At the r2SCAN+rVV10 level, Mg3CdSe4 [Pmn21] shows a volume of 26.6 A^3/atom. At the GW (G0W0 from r2SCAN) level, InTi8Nb8Sb7O48 [P1] (start: r²SCAN) shows a theoretical band-gap energy of 3.46 eV. At the HSE06, as a correction to r2SCAN+rVV10 level, the (010) surface of CaNb2O4 [Pbcm] shows an IP_HSE06 of 1.97 eV and an E_vac − E_C (HSE06) of -0.14 eV. According to r2SCAN+rVV10, GaIn3Bi2S9 [P2_1/m, No. 11] (without spin polarization) has a theoretical band-gap energy of 2.14 eV. At the r2SCAN+U level, V15SnCa16O48 [P-1, No. 2] shows a shear modulus of 93 GPa and a tensile modulus of 238 GPa. At the r2SCAN level, ZrAs2 [Pnma, No. 62] shows a volume of 19.2 A^3/atom. Experimentally, ZrAs2 (Pnma) has a volume of 18.87 Å³/atom (diffraction). According to r2SCAN, an AlZn3Pt4(116) slab [I4/mmm, No. 139] has an E_surf of 1.46 J m⁻². At the HSE06 level, Gd3NCl6 [P-1, No. 2] shows a theoretical smallest valence-to-conduction band separation at the same k-point of 4.98 eV. At the r2SCAN level, CuYBaS3 [Cmcm, No. 63] (remark: no self-trapped carrier was found) shows a self-trapping energy E_ST of a hole of 0.00 eV. According to r2SCAN, Al2Ga2La [I4/mmm, No. 139] (without spin polarization) has a volume of 20.3 A^3/atom. At the r2SCAN level, Co3Ni2O8 [C2/m, No. 12] shows a shear modulus of 94 GPa and a tensile modulus of 241 GPa. At the r2SCAN level, a Rh3HoAs2(001) slab [C2/m, No. 12] shows an E_surf of 1.57 J m⁻². At the r2SCAN+rVV10 level, a FeDyB(001) slab [P4/nmm, No. 129] shows an electron work function of 3.41 eV. According to r2SCAN, a ReMoV2(331) slab [Fm-3m, No. 225] has an E_surf of 3.47 J m⁻². At the r2SCAN level, Sc4SbS3 [R-3m] shows an incompressibility of 95 GPa. According to r2SCAN, Ac2RuO6 [P212121] has a mass per unit volume of 7.78 g/cm^3, a decomposition energy (negative if stable) of 36 meV/atom and an E_coh per atom of 5.90 eV per atom. At the the study of adsorption in HSE06+D4 (starting from r2SCAN's structures) level, an ordered Mg0.25Zn0.75O(010) slab [Pmn2_1, No. 31] (remark: at this coverage) shows a HSE06+D4 adsorption energy of hydrogen of 0.317 eV. At the r2SCAN level, a Cu2Hf(11-20) slab [P6/mmm, No. 191] (remark: on (11−20), with the saddle 0.66 eV below the gas) shows a r2SCAN E_act for surface dissociation of H2O (gas-phase initial state) of 0.00 eV. According to r2SCAN, CeSiO [R-3m, No. 166] has an enthalpy of formation of -2.25 eV per atom. According to r2SCAN, an AlTi2(312) slab [I4/mcm, No. 140] has an electron work function of 4.12 eV. According to r2SCAN+rVV10, a PrKSe2(10-14) slab [R-3m, No. 166] (remark: 4f levels left out) has an ionization potential of 4.91 eV. At the r2SCAN level, V3GaC2 [P63/mmc] shows a Wulff shape elongation of 1.26, a flatness of the minimum-surface-energy crystal shape of 1, a largest {hkl} Wulff area fraction of 44 %, a Wulff-shape surface energy Σγ_hkl A_hkl/ΣA_hkl of 2.252 J m⁻², a formation energy E_f of 5 nm NPs of -0.404 eV per atom and a sphericity of the Wulff shape of 0.92. At the r2SCAN level, Ta7Nb8PtC16 [P-1] shows a shear modulus of 191 GPa and a tensile modulus of 475 GPa. At the r2SCAN+rVV10 level, SnBi2Se4 [R-3m, No. 166] shows an incompressibility of 37 GPa.